Computed values

r2SCAN+rVV10 gives the (101) surface of Sr2WO5 [Pnma] (remark: the crystal distorts in a learned potential) a semilocal EA of 2.20 eV and an IE (semilocal DFT) of 5.54 eV.

r2SCAN+rVV10 predicts that rhombohedral LiSbF6(01-12) surface [R-3] has a semilocal EA of 4.98 eV and an IE (semilocal DFT) of 11.19 eV.

r2SCAN+rVV10 predicts that the (10-14) surface of NaTbSe2 [R-3m] (remark: about 1.8 eV less on a face of like energy; 4f levels left out) has a semilocal EA of 3.11 eV and an IE (semilocal DFT) of 5.26 eV.

r2SCAN meta-GGA gives the (021) surface of PbTiO3 [Pbam] (remark: about 0.3 eV less on a face of like energy; the crystal distorts in a learned potential) a semilocal EA of 4.38 eV and an IE (semilocal DFT) of 6.27 eV. When PbTiO3 (P4mm) is measured, the ionisation energy is 6.9 eV (valence band maximum relative to vacuum).

r2SCAN+rVV10 gives the (100) surface of CoSb3 [Im-3] a semilocal EA of 4.28 eV and an IE (semilocal DFT) of 4.77 eV.

r2SCAN+rVV10 predicts that triclinic Na4FeO4(112) surface [P-1] (remark: about 1.1 eV less on a face of like energy) has a semilocal EA of 2.85 eV and an IE (semilocal DFT) of 4.00 eV.

r2SCAN meta-GGA predicts that the (201) surface of Ca2Ge7O16 [P-4b2] (remark: about 1.2 eV more on a face of like energy) has a semilocal EA of 3.49 eV and an IE (semilocal DFT) of 7.34 eV.

r2SCAN+rVV10 gives orthorhombic La3AlO6(110) surface [Cmc21] a semilocal EA of 0.34 eV and an IE (semilocal DFT) of 5.02 eV.

r2SCAN+rVV10 predicts that chalcopyrite MgGeP2(110) surface has a semilocal EA of 3.87 eV and an IE (semilocal DFT) of 5.52 eV.

r2SCAN+rVV10 predicts that monoclinic Ge4Te3Se(010) surface [P2/c] (remark: about 0.4 eV less on a face of like energy; the crystal distorts in a learned potential) has a semilocal EA of 4.20 eV and an IE (semilocal DFT) of 4.52 eV.

r2SCAN+rVV10 gives orthorhombic SnSO4(100) surface [Pnma] (remark: about 1.7 eV less on a face of like energy; the crystal distorts in a learned potential) a semilocal EA of 3.79 eV and an IE (semilocal DFT) of 8.25 eV.

r2SCAN+rVV10 gives tetragonal KMgP(001) surface [P4/nmm] a semilocal EA of -0.46 eV and an IE (semilocal DFT) of 2.03 eV.

r2SCAN+rVV10 gives the (001) surface of BaSb2F12 [P-1] a semilocal EA of 5.23 eV and an IE (semilocal DFT) of 11.28 eV.

r2SCAN+rVV10 gives monoclinic NaBiO2(010) surface [C2/c] a semilocal EA of 2.76 eV and an IE (semilocal DFT) of 4.13 eV.

r2SCAN meta-GGA predicts that orthorhombic LaPrS3(100) surface [Pnma] (remark: 4f levels left out) has a semilocal EA of 4.84 eV and an IE (semilocal DFT) of 6.08 eV.

r2SCAN+rVV10 gives InP(110) surface a semilocal EA of 4.14 eV and an IE (semilocal DFT) of 5.36 eV. Measurements on it find an electron affinity of 4.38 eV (single crystal, (110) face, photoelectric threshold minus gap) and an ionisation energy of 5.69 eV ((110) face, photoelectric threshold).

r2SCAN+rVV10 gives triclinic In4Sn3O12(112) surface [P-1] a semilocal EA of 5.62 eV and an IE (semilocal DFT) of 7.44 eV.

r2SCAN+rVV10 gives rhombohedral HgGa4As4Se(11-20) surface [R3m] a semilocal EA of 4.42 eV and an IE (semilocal DFT) of 5.13 eV.

r2SCAN meta-GGA predicts that the (010) surface of Ca4TbO(BO3)3 [Cm] (remark: from the mean of two faces 0.7 eV apart; a learned potential puts a cut that couldn't be used 0.31 J/m² lower; 4f levels left out) has a semilocal EA of 1.04 eV and an IE (semilocal DFT) of 6.16 eV.

r2SCAN meta-GGA gives cubic SrSnO3(100) surface (remark: from the mean of two faces 0.8 eV apart) a semilocal EA of 2.83 eV and an IE (semilocal DFT) of 5.09 eV. Experimentally, SrSnO3 (Pnma) has an ionisation energy of 8.024 eV (film, 11 nm, in situ UPS).

r2SCAN+rVV10 predicts that triclinic Ca4TiSn3Si4O20(211) surface [P-1] has a semilocal EA of 3.65 eV and an IE (semilocal DFT) of 7.45 eV.

r2SCAN+rVV10 gives the (110) surface of HgBeS2 [I-42d] a semilocal EA of 4.11 eV and an IE (semilocal DFT) of 6.11 eV.

r2SCAN+rVV10 gives tetragonal NdZnSbO(102) surface [P4/nmm] (remark: 4f levels left out) a semilocal EA of 3.41 eV and an IE (semilocal DFT) of 3.87 eV.

r2SCAN+rVV10 predicts that tetragonal BaTe2(112) surface [I4/mcm] has a semilocal EA of 3.23 eV and an IE (semilocal DFT) of 3.96 eV.